Simulation summary

At the SevenNet-l3i5 (machine-learned potential) level, magnesium tin nitride (MgSnN2) [P3m1, no. 156] shows a modulus of rigidity (Hill average) of 51.80 GPa, a Young's modulus E in the Hill approximation of 133.6 GPa, a single-crystal elastic constant C11 of 189.7 GPa, a single-crystal elastic constant C12 of 86.14 GPa, a single-crystal elastic constant C13 of 57.79 GPa and a single-crystal elastic constant C33 of 174.8 GPa. At the GGA-PBEsol level, ZnSn2PbO4 [I4mm, no. 107] shows a hole eff. mass (directional harmonic avg.) of 0.909 m₀. Measurements on unstrained CsBr (Pm-3m) find a highest zone-centre phonon of 76.39 cm⁻¹ (measured phonon dispersion). At the MACE-MPA-0 (machine-learned potential) level, rocksalt cesium bromide ((001) plane strained biaxially by -1.5%) (remark: without LO-TO splitting) shows an ω_max(Γ) of 82 cm-1. At the PET-OMat-S (machine-learned potential) level, In7GaNSb7 [Cm, no. 8] shows a bulk modulus B_0 of 38 GPa. According to HSE03, Mg3SSeTe [P3m1] (at 1 GPa) has a calculated lowest direct bandgap of 2.095 eV. According to Stillinger-Weber (force field), Hg6SSe2Te3 [P3m1] has a modulus of rigidity (Hill average) of 16.29 GPa, a Young's modulus E in the Hill approximation of 43.90 GPa, a single-crystal elastic constant C11 of 71.04 GPa, a single-crystal elastic constant C12 of 37.39 GPa, a single-crystal elastic constant C13 of 34.95 GPa and a single-crystal elastic constant C33 of 75.84 GPa. According to DFT-LDA, Y2CoAl8 [P4/mmm] has an electronic density of states near the Fermi level (within about 0.4 eV) of 0.329 states/eV per atom. At the GGA-PBEsol level, NbV2MoS6 [R3, no. 146] ((0001) plane strained biaxially by +1%) shows a (0001) out-of-plane strain of -1.117 %. According to PET-OMAD-S (machine-learned potential), AgBPb [P63/mmc] has a V/N of 19.2 Å^3/atom. At the optB86b-vdW level, GeInSb3S7 [P3m1, no. 156] shows a hole eff. mass (directional harmonic avg.) of 0.805 m₀. At the GGA-PBEsol level, InB4Sb5 [R3m, no. 160] shows a V/N of 20.9 Å^3/atom. At the GGA-PBEsol level, Si3C2Ge [P3m1] (at 6 GPa) shows an electronic density of states near the Fermi level (within about 0.4 eV) of 0.177 states/eV per atom.